SiGe in P3m1; MACE-MPA-0 (machine-learned potential); volume 21.9 Å^3/atom
monoclinic Ga$_{4}$FeAgSe$_{8}$ in C2; PET-OMat-S (machine-learned potential); volume 25.3 Å^3/atom
polar orthorhombic hafnium oxide in Pca2$_{1}$; PET-OMat-S (machine-learned potential); volume 11.2 Å^3/atom [experiment: HfO2 (P21/c): volume 11.53 Å³/atom (diffraction)]
CaAl2Si2-type Cd$_{2}$BaAs$_{2}$; PBEsol; volume 26.9 Å^3/atom